Computed values

Q: What does GGA-PBEsol give for intermetallic Cu5NiSn2 [Amm2] (-2% (010) biaxial strain) (remark: doubtful)?
A: The energy relative to the unstrained structure is 4.870 meV/atom.

Task: estimate the PET-OMat-S (machine-learned potential) result for bismuth vanadium selenide (BiVSe4) [P21/m] (P21 before optimization).
Answer: lowest zone-center optical phonon frequency (negative if imaginary) 11.34 1/cm

Task: estimate the GGA-PBEsol result for intermetallic MnCo4Ni3 [P-4m2] (-1.6% (100) biaxial strain).
Answer: total magnetic moment per atom 1.3 Bohr magnetons per atom

Task: estimate the HSE06+D3(BJ) result for a 2D sheet of In2AlGaSe2Te2.
Answer: calculated band-gap energy 2.0 eV

Task: estimate the PBE+D3(BJ) result for hafnium zirconium tin sulfide (HfZr2SnS8) [Cm].
Answer: ΔH_f -1.4 eV per atom

Task: estimate the DFT-LDA result for bismuth cobalt oxide (BiCoO3) [R3c] (-1% (0001) biaxial strain).
Answer: cell volume per atom 11 Å³ per atom

Task: estimate the GGA-PBE result for B1 AlN.
Answer: cell volume per atom 8 Å³ per atom
In the lab, AlN (P63mc) shows a volume of 10.43 Å³/atom (diffraction).

Task: estimate the PBE+D3 result for indium gallium nitride (In2GaN3) [P3m1].
Answer: cell volume per atom 15 Å³ per atom